Calculated properties

| formula | space group | system | functional | work function [eV] | experiment |
|---|---|---|---|---|---|
| (100) TiMoN surface | I-4m2 | 8.5 Å thick | LDA | 4.1 | - |
| Mg3Cd | Pm-3m | (111) surface, 7.5 Å film | LDA | 4.0 | - |
| VSnSe4 | P2/m | atomically thin sheet, 2-layer | r²SCAN+rVV10 | 5.9 | - |
| (001) ZrSi2-type hafnium disilicide surface | - | 5.5 Å thick | GGA-PBEsol | 4.4 | HfSi2 (Cmcm): work function 4.51 eV (298 K) |
| (11-20) Co2Al surface | P-3m1 | 5.9 Å thick | GGA-PBEsol | 4.9 | - |
| (001) tantalum surface | Im-3m | 10.0 Å thick | GGA-PBEsol | 3.9 | work function 4.15 eV (single crystal, (001) face) |
| (0001) Co2Ni surface | P-3m1 | 12.0 Å thick | GGA-PBEsol | 5.3 | - |
| (001) orthorhombic iridium monosilicide surface | - | 12.5 Å thick | GGA-PBEsol | 4.8 | IrSi (Pnma): work function 5.08 eV (photoemission in UHV) |